DFT results

[PBEsol] chalcopyrite ZnGeN2: atomic volume = 11.3 Å3/atom; vs experimental value: ZnGeN2 (Pna21): volume = 11.40 Å³/atom (diffraction)